Simulation summary

## cubic K₂ReBr₆ (space group Fm3̄m), +2% biaxial strain parallel to (111), zero out-of-plane strain
DFT-PBE results
remark: not the ground state
largest spin moment on one atom: 1.943 μB
energy relative to the unstrained cell: 1.892 meV/atom
mean in-plane stress, positive in tension: 0.421 GPa

## CsNiCl₃ (space group P6₃/mmc)
rev-vdW-DF2+U results
largest spin moment on one atom: 1.690 μB
lab value: ordered moment = 1.05 μB (for Ni, extrapolated to 0 K)